DFT results

Fr2PI5 (space group I4mm); BEEF-vdW; mean atomic volume 54.3 Å³/atom
RbScSbH (space group P3m1); DFT (PBEsol); mean atomic volume 30.2 Å³/atom
Lu2TiCo3 (space group P2/m); MACE-MPA-0 (machine-learned potential); mean atomic volume 16.0 Å³/atom
wurtzite BeO (space group P63mc); DFT (PBEsol); mean atomic volume 6.9 Å³/atom [experiment: volume 6.90 Å³/atom (diffraction)]
Ga2AlPSb2 (space group P3m1); PET-OMat-S (machine-learned potential); mean atomic volume 27.0 Å³/atom
ordered Mg0.25Hg0.25Zn0.25Cd0.25Te (space group Cm), ε_biax = -3% in the (010) plane; GAM; mean atomic volume 35.1 Å³/atom
Rb2KAu3Bi2 (space group R-3m), at 2 GPa; HSE06 hybrid DFT; mean atomic volume 31.6 Å³/atom
Pb4SnS5 (space group I4/mmm); DFT-LDA; mean atomic volume 25.0 Å³/atom
SrYAuS3 (space group Cmcm); PET-OMat-S (machine-learned potential); mean atomic volume 23.1 Å³/atom
ordered MgSe0.5Te0.5 (space group R-3m); PET-MAD-S 1.6+D3(BJ) (machine-learned potential); mean atomic volume 22.8 Å³/atom
TiWGe2Si2 (space group C2); DFT (PBEsol); mean atomic volume 14.4 Å³/atom
LaNbO4 (space group Cmc21); MACE-MPA-0 (machine-learned potential); mean atomic volume 14.2 Å³/atom [experiment: LaNbO4 (C2/c): volume 13.95 Å³/atom (diffraction)]
W3Ga (space group Pm-3n); DFT-LDA; mean atomic volume 14.8 Å³/atom
Fr3CsBr4F4 (space group Amm2); HSE06 hybrid DFT; mean atomic volume 33.1 Å³/atom
Ga2NSb (space group Pmc21), at a pressure of 4 GPa; HSEsol+SOC; mean atomic volume 17.5 Å³/atom
KTaN2 (space group I-42d); r2SCAN meta-GGA; mean atomic volume 18.3 Å³/atom
ordered In0.4Al0.6P0.2As0.8 (space group I-4m2), at a pressure of 8 GPa; r2SCAN+D3(BJ); mean atomic volume 22.0 Å³/atom
B8 magnesium telluride, ε_biax = +1.5% in the (0001) plane; DFT (PBEsol); mean atomic volume 26.3 Å³/atom [experiment: unstrained MgTe (P63mc): volume 33.00 Å³/atom (diffraction)]
full-Heusler TiRu2Ga; SevenNet-l3i5 (machine-learned potential); mean atomic volume 14.3 Å³/atom
MgBe5S2Te4 (space group P3m1); MACE-MPA-0 (machine-learned potential); mean atomic volume 21.7 Å³/atom
Ba4Pt2ZnCuSb4 (space group Imm2), -3% strain applied along the [001] axis; r2SCAN meta-GGA; mean atomic volume 29.7 Å³/atom
β-magnesium silver antimonide, ε_biax = +1.5% in the (100) plane; DFT (PBEsol); mean atomic volume 22.0 Å³/atom [experiment: unstrained MgAgSb (I-4c2): volume 22.27 Å³/atom (diffraction)]
ordered BeS0.2Te0.8 (space group R3m); GFN1-xTB (tight binding); mean atomic volume 20.2 Å³/atom
HgNi (space group Pm-3m), ε_biax = -2.25% in the (001) plane; HSE06 hybrid DFT; mean atomic volume 15.1 Å³/atom [experiment: unstrained HgNi (P4/mmm): volume 13.98 Å³/atom (diffraction)]